{"compound": "lutetium vanadate", "space_group": "Cmcm", "system": "n-type carriers", "method": "HSE06 with spin–orbit coupling", "Seebeck coefficient (1e+18 cm⁻³ doping, 600 K) [μV/K]": -625, "Seebeck coefficient (1e+19 cm⁻³ doping, 600 K) [μV/K]": -427, "Seebeck coefficient (1e+20 cm⁻³ doping, 600 K) [μV/K]": -236, "Seebeck coefficient (1e+21 cm⁻³ doping, 600 K) [μV/K]": -90}
{"compound": "tetragonal dialuminum trisulfide", "system": "n-type carriers", "method": "r2SCAN with spin–orbit coupling", "Seebeck coefficient (1e+18 cm⁻³ doping, 900 K) [μV/K]": -596, "Seebeck coefficient (1e+19 cm⁻³ doping, 900 K) [μV/K]": -400, "Seebeck coefficient (1e+20 cm⁻³ doping, 900 K) [μV/K]": -216, "Seebeck coefficient (1e+21 cm⁻³ doping, 900 K) [μV/K]": -74}
{"compound": "Sr₂LaBiO₆ (strontium lanthanum bismuth oxide)", "space_group": "R-3", "system": "n-type carriers", "method": "r2SCAN with spin–orbit coupling", "Seebeck coefficient (1e+18 cm⁻³ doping, 300 K) [μV/K]": -545, "Seebeck coefficient (1e+19 cm⁻³ doping, 300 K) [μV/K]": -348, "Seebeck coefficient (1e+20 cm⁻³ doping, 300 K) [μV/K]": -165, "Seebeck coefficient (1e+21 cm⁻³ doping, 300 K) [μV/K]": -53}
{"compound": "La₂SrS₂F₄", "space_group": "I4/mmm", "system": "mobile holes (h⁺)", "method": "r2SCAN with spin–orbit coupling", "Seebeck coefficient (1e+18 cm⁻³ doping, 900 K) [μV/K]": 772, "Seebeck coefficient (1e+19 cm⁻³ doping, 900 K) [μV/K]": 574, "Seebeck coefficient (1e+20 cm⁻³ doping, 900 K) [μV/K]": 379, "Seebeck coefficient (1e+21 cm⁻³ doping, 900 K) [μV/K]": 209}
{"compound": "lanthanum gadolinium oxide", "space_group": "Pnma", "method": "DFT-HSE06", "electronic dielectric constant": 4.09, "refractive index": 2.02, "birefringence": 0.061, "reflectivity below the band gap": 0.114, "high-frequency polarizability α∞ [Å³ per formula unit]": 9.56}
{"compound": "EuBaSiS₄", "space_group": "P2₁/m", "method": "r2SCAN+rVV10", "remark": "has imaginary modes; without LO-TO splitting", "top zone-centre optical mode [1/cm]": 546}
{"compound": "IrSiTe", "space_group": "P2₁/c", "method": "DFT-r2SCAN", "square root of the per-axis mean-square displacement (MSD) of Ir at 298 K [Å]": 0.053, "square root of the per-axis mean-square displacement (MSD) of Si at 298 K [Å]": 0.065, "square root of the per-axis mean-square displacement (MSD) of Te at 298 K [Å]": 0.060}
{"compound": "Sr3In2O6", "space_group": "I4/mmm", "method": "DFT-r2SCAN", "cell volume per atom [Å³/atom]": 15.7}
{"compound": "PdSe₆Br₂", "space_group": "P-1", "system": "at a temperature of 600 K", "method": "r2SCAN+rVV10", "median phonon mean free path for heat conduction [nm]": 6.1, "median vg of heat-carrying phonons [km/s]": 1.6, "median lifetime of heat-carrying phonons [ps]": 3.5}
{"compound": "Y-Sn compound YSn₂", "space_group": "Cmcm", "method": "PBEsol with spin–orbit coupling", "unscreened plasma energy ħω_pl [eV]": 4.9, "root-mean-square Fermi velocity [×10⁶ m/s]": 0.72, "Fermi-level density of states g(EF) summed over spin [per eV per atom]": 0.45, "electron–phonon coupling constant λ": 0.41, "λtr": 0.43, "phonon energy at 50% of the integrated transport EPC strength λtr [meV]": 13}
{"compound": "Ca₂CN₂F₂", "space_group": "P-3m1", "system": "mobile holes (h⁺)", "method": "HSE06 with spin–orbit coupling", "remark": "The holes are so heavy that they may hop rather than move in bands, which the calculation assumes", "Seebeck coefficient (1e+18 cm⁻³ doping, 600 K) [μV/K]": 842, "Seebeck coefficient (1e+19 cm⁻³ doping, 600 K) [μV/K]": 643, "Seebeck coefficient (1e+20 cm⁻³ doping, 600 K) [μV/K]": 445, "Seebeck coefficient (1e+21 cm⁻³ doping, 600 K) [μV/K]": 248}
{"compound": "BiCuO₂ (bismuth copper oxide)", "space_group": "P2₁/m", "system": "at a temperature of 600 K", "method": "r2SCAN+rVV10", "lattice thermal conductivity along the a axis [W/mK]": 2.9, "lattice thermal conductivity along the b axis [W/mK]": 3.3, "κ_lat (c axis) [W/mK]": 2.0}
{"compound": "DyMgIn", "space_group": "P-62m", "system": "holes", "method": "r2SCAN with spin–orbit coupling", "remark": "The undoped crystal's own electrons and holes change the coefficient by 10 μV/K or more up to 10²⁰ per cm³ at 300 K, up to 10²¹ at 600 K and up to 10²¹ at 900 K, and the second set's often at heavier doping and lower temperature too. Those values, of which some even have their sign reversed, hang on the overlap, and on giving electrons and holes the same relaxation time. r2SCAN can close a real gap. In the DFT code and without spin-orbit coupling, HSE06 gives these bands no gap", "Seebeck coefficient (1e+18 cm⁻³ doping, 600 K) [μV/K]": -27, "Seebeck coefficient (1e+19 cm⁻³ doping, 600 K) [μV/K]": -27, "Seebeck coefficient (1e+20 cm⁻³ doping, 600 K) [μV/K]": -25, "Seebeck coefficient (1e+21 cm⁻³ doping, 600 K) [μV/K]": 33}
{"compound": "MgCrN2", "space_group": "P63/mmc", "method": "DFT-r2SCAN", "square root of the per-axis mean-square displacement (MSD) of Mg at 0 K [Å]": 0.045, "square root of the per-axis mean-square displacement (MSD) of Cr at 0 K [Å]": 0.032, "square root of the per-axis mean-square displacement (MSD) of N at 0 K [Å]": 0.047}
{"compound": "ZnCu₂GeTeS₃", "space_group": "Cm", "system": "at a temperature of 300 K", "method": "DFT-r2SCAN", "frequency at 50% cumulative lattice thermal conductivity for 100 nm grains [1/cm]": 48, "frequency at 90% cumulative lattice thermal conductivity for 100 nm grains [1/cm]": 105}
{"compound": "LuCrO3", "space_group": "Pnma", "system": "at 600 K", "method": "r2SCAN+U", "frequency at 50% cumulative lattice thermal conductivity for 100 nm grains [1/cm]": 72, "frequency at 90% cumulative lattice thermal conductivity for 100 nm grains [1/cm]": 317}
{"compound": "CsSb₂S₄", "space_group": "P-1", "system": "at a temperature of 300 K", "method": "r2SCAN+rVV10", "median phonon mean free path for heat conduction [nm]": 19, "median vg of heat-carrying phonons [km/s]": 1.7, "median lifetime of heat-carrying phonons [ps]": 10}
{"compound": "KSb₂PO₁₂S₂", "space_group": "P-1", "system": "n-type carriers", "method": "HSE06 with spin–orbit coupling", "Seebeck coefficient (1e+18 cm⁻³ doping, 600 K) [μV/K]": -687, "Seebeck coefficient (1e+19 cm⁻³ doping, 600 K) [μV/K]": -489, "Seebeck coefficient (1e+20 cm⁻³ doping, 600 K) [μV/K]": -292, "Seebeck coefficient (1e+21 cm⁻³ doping, 600 K) [μV/K]": -112}
{"compound": "Sr₂CdAs₂ (strontium cadmium arsenide)", "space_group": "Cmc2₁", "method": "r2SCAN+rVV10", "theoretical nonpolar reference bandgap [eV]": 0.50}
{"compound": "MgBaTe₂O₇", "space_group": "Ama2", "method": "DFT-r2SCAN", "k²_max (thickness-shear mode) [%]": 1.2, "maximum e31,f of a clamped film [C/m2]": 0.47, "maximum thin-film energy harvesting figure of merit [GPa]": 1.3}
{"compound": "Ca4Mn3O3(BO3)3(CO3)", "space_group": "P63", "method": "r2SCAN+U", "cell volume per atom [Å³/atom]": 11.1, "experiment": "volume 11.01 Å³/atom (diffraction)"}
{"compound": "Cs2LiNd(BO3)2", "space_group": "Pbcm", "method": "DFT-HSE06", "electronic dielectric constant": 2.88, "refractive index": 1.70, "birefringence": 0.008, "reflectivity below the band gap": 0.067, "high-frequency polarizability α∞ [Å³ per formula unit]": 17.1}
{"compound": "Cu₂La₂O₂SeS", "space_group": "P4mm", "method": "DFT-r2SCAN", "remark": "without LO-TO splitting", "top zone-centre optical mode [1/cm]": 456}
{"compound": "K3(SeO4)F", "space_group": "I4/mcm", "method": "DFT-r2SCAN", "Froehlich coupling parameter of the electron polaron": 4.85, "stabilisation energy of the electron polaron [meV]": 180, "m*_pol (electron) [mₑ]": 2.4, "Fröhlich polaron coupling constant for holes": 12.3, "mean polar LO phonon energy [meV]": 34}